Computed values

compound, space group, system, method, calculated band gap [eV], measured
(11-20) hcp gold surface, -, 5.7-Å-thick slab, HSE06, 0.0, "bulk Au (Fm-3m): band gap = 0 eV (a metal, no gap)"
(110) La2OSe2 surface, Cmc2_1, 16.1-Å-thick slab, HISS, 2.5, -